Computed values

* B-type scandium(III) oxide (space group C2/m), Hf<sub>Sc</sub> defect, site 4i at 0.14 0 0.49, in the growth that favours it most: r2SCAN with HSE06 band edges (remark: further charges may be stable) formation energy at the VBM for charge state +1 -4.07 eV
* FeRhPd<sub>2</sub> (space group P4mm): r2SCAN+SOC magnetocrystalline anisotropy constant 0.27 MJ/m³, magnetic anisotropy ΔE 0.096 meV per magnetic atom, μ₀H_a 0.66 T, magnetic hardness parameter κ 0.57
* K-terminated KMgF<sub>3</sub> (001)/Cu (001) interface: r2SCAN+rVV10 film–substrate separation 2.94 Å
* SrCa<sub>3</sub>Ge<sub>2</sub> (space group Pmc2<sub>1</sub>), N<sub>Ge</sub> defect, site 2b at 0.5 0.15 0.28: HSE06 (+1/0) thermodynamic transition level above the valence band edge 0.50 eV, (+1/0) thermodynamic transition level below the conduction band edge 0.32 eV
* platinum pyrophosphate (PtP<sub>2</sub>O<sub>7</sub>) (space group P-1): r2SCAN hole polaron effective mass 4.0 mₑ
* In<sub>14</sub>BiSb (space group Amm2): r2SCAN energy above the convex hull 68 meV/atom
* C<sub>12</sub>H<sub>9</sub>ClMnN<sub>8</sub> (space group P-1): r2SCAN antiferromagnetic transition temperature 11 K, mean-field ordering temperature 171 K, Curie–Weiss temperature -101 K, width of the magnon spectrum 16 meV, maximum spin-wave velocity 7.1 km s⁻¹
* wurtzite-stannite Cu<sub>2</sub>CdSiS<sub>4</sub>, on the r2SCAN structure: G0W0@PBE calculated bandgap 2.30 eV; vs experiment: band gap 2.45 eV (wurtz-stannite, 300 K, indirect)
* alpha-strontium pyrovanadate, hole carriers: HSE06+SOC (remark: The holes are so heavy that they may hop rather than move in bands, which the calculation assumes) highest power factor normalised by the relaxation time at 600 K 3.8 ×10¹⁰ W/(m K² s), highest power factor normalised by the relaxation time at 900 K 4.1 ×10¹⁰ W/(m K² s)
* VTe3 (space group Cmcm): r2SCAN+SOC orbital contribution to the V magnetic moment with spins oriented along [0 1 −0.48] 0.011 μB, orbital moment of V for a-axis magnetisation 0.014 μB
* LaMnFeC<sub>2</sub> (space group I-4m2): r2SCAN+SOC La orbital moment for magnetization along the c axis -0.009 μB, Mn orbital moment for magnetization along the c axis 0.019 μB, Fe orbital moment for magnetization along the c axis 0.028 μB, orbital moment of La for a-axis magnetisation -0.011 μB, orbital moment of Mn for a-axis magnetisation 0.025 μB
* RbBaFeH<sub>6</sub> (space group F-43m): HSE06 calculated lowest direct bandgap 3.71 eV
* KCr<sub>3</sub>O<sub>5</sub> (space group C2/m): r2SCAN Curie–Weiss temperature -266 K
* Sr<sub>3</sub>Au<sub>2</sub>Zn<sub>3</sub> (space group Cmcm): r2SCAN electric field gradient (EFG) V<sub>zz</sub> at gold nuclei 23.7 ×10²¹ V/m², η<sub>Q</sub>(Au) 0.10, abs(C<sub>Q</sub>) for Au 314 MHz, highest pure quadrupole resonance frequency of gold 157 MHz
* bilayer with Bi<sub>2</sub>Te<sub>2</sub>Se on top of HfSeS: r2SCAN+rVV10 with HSE06 band edges conduction band step from HfSeS to Bi<sub>2</sub>Te<sub>2</sub>Se -0.407 eV
* HgCd<sub>4</sub>Te<sub>5</sub> (space group R3m), hole carriers: HSE06+SOC highest power factor normalised by the relaxation time at 300 K 3.3 ×10¹⁰ W/(m K² s), highest power factor normalised by the relaxation time at 600 K 8.3 ×10¹⁰ W/(m K² s), highest power factor normalised by the relaxation time at 900 K 15 ×10¹⁰ W/(m K² s)
* Ti6FeRu (space group I4/mmm): r2SCAN+SOC orbital contribution to the Fe magnetic moment with spins oriented along [0 1 −0.07] 0.019 μB, Fe orbital moment for magnetization along [023] 0.019 μB
* La<sub>3</sub>BCCl<sub>3</sub> (space group P-1): r2SCAN V/N 22.3 Å³ per atom; vs experiment: La3BCCl3 (P21/m): volume 22.15 Å³/atom (diffraction)
* BaAuSnTe<sub>3</sub> (space group P2<sub>1</sub>/m), Mössbauer hyperfine parameters of 197Au: r2SCAN+rVV10 quadrupole splitting ΔE<sub>Q</sub> of Au -2.47 mm/s, electric field gradient (EFG) V<sub>zz</sub> at gold nuclei -20.8 ×10²¹ V/m², η<sub>Q</sub>(Au) 0.88
* Ni<sub>2</sub>Pt<sub>6</sub>Al (space group C2/m): r2SCAN+SOC orbital contribution to the Ni magnetic moment with spins oriented along [0.27 0 1] 0.021 μB, orbital contribution to the Ni magnetic moment with spins oriented along [1 0 −0.02] 0.021 μB
* SrCoAsO<sub>6</sub> (space group P312): r2SCAN+SOC orbital contribution to the Co magnetic moment with spins oriented along [−0.04 0 1] 0.021 μB, orbital contribution to the O magnetic moment with spins oriented along [−0.04 0 1] 0.003 μB, orbital contribution to the Co magnetic moment with spins oriented along [1 0 0.04] 0.034 μB, orbital contribution to the O magnetic moment with spins oriented along [1 0 0.04] 0.002 μB
* Rb<sub>2</sub>HgTiS<sub>4</sub> (space group Fddd): r2SCAN+rVV10 electric field gradient (EFG) V<sub>zz</sub> at mercury nuclei -17.2 ×10²¹ V/m², η<sub>Q</sub>(Hg) 0.29
* ZrMnAs (space group P-62m): r2SCAN+SOC magnetocrystalline anisotropy constant 0.018 MJ/m³, magnetic anisotropy ΔE 0.0055 meV per magnetic atom
* Ba<sub>2</sub>RhZn (space group P6<sub>3</sub>/mmc): r2SCAN+rVV10 ρλ along the worst axis 196 ×10⁻¹⁶ Ω m²
* rhombohedral barium titanium oxide, Cl<sub>O</sub> defect, in the growth that favours it most: r2SCAN with HSE06 band edges (remark: further charges may be stable) formation energy (E<sub>F</sub> = E<sub>g</sub>/2) 0.74 eV
* GdInTeSe (space group R3m): r2SCAN+SOC Gd orbital moment for magnetization along [2 1 −4] 0.025 μB
* AgCuCdSnSe4 (space group I-4), holes: HSE06+SOC Seebeck coefficient at 600 K and a carrier concentration of 1e+18 cm⁻³ 585 uV/K, Seebeck coefficient at 600 K and a carrier concentration of 1e+19 cm⁻³ 410 uV/K, Seebeck coefficient at 600 K and a carrier concentration of 1e+20 cm⁻³ 230 uV/K, Seebeck coefficient at 600 K and a carrier concentration of 1e+21 cm⁻³ 101 uV/K
* chalcopyrite BeSiN2 (space group I-42d): r2SCAN n<sub>o</sub> 2.072, refractive index for light polarized along the c axis 2.081
* BaIr<sub>3</sub>Ga<sub>2</sub> (space group P6/mmm): r2SCAN electric field gradient (EFG) V<sub>zz</sub> at iridium nuclei -15.2 ×10²¹ V/m², η<sub>Q</sub>(Ir) 0.10
* VFeB<sub>3</sub> (space group Cmcm): r2SCAN+SOC V orbital moment for magnetization along the c axis -0.001 μB, Fe orbital moment for magnetization along the c axis 0.019 μB, μ<sub>orb</sub> of V (spins ∥ b) -0.005 μB, μ<sub>orb</sub> of Fe (spins ∥ b) 0.025 μB
* SrAgBi (space group P6<sub>3</sub>/mmc): r2SCAN+SOC (remark: The undoped crystal's own electrons and holes change the coefficient by 10 μV/K or more up to 10¹⁹ per cm³ at 300 K, up to 10²⁰ at 600 K and up to 10²⁰ at 900 K, and the second set's often at heavier doping and lower temperature too. Those values, of which some even have their sign reversed, hang on the overlap, and on giving electrons and holes the same relaxation time. r2SCAN can close a real gap) thermopower S (undoped, c direction, 900 K) -27 uV/K
* AgAlSnSe<sub>4</sub> (space group I-4): r2SCAN+rVV10 Ag RMS displacement per axis at 298 K 0.163 Å, Al RMS displacement per axis at 298 K 0.120 Å, Sn RMS displacement per axis at 298 K 0.110 Å, Se RMS displacement per axis at 298 K 0.122 Å